Formula & Space group & Case & Method & Volume per atom [Å³/atom] & measured \\
\hline
zinc-blende BP & F-43m & -4.5% biaxial strain in the (111) plane & GFN1-xTB (tight binding) & 11 & unstrained BP (F-43m): volume 11.68 Å³/atom (diffraction) \\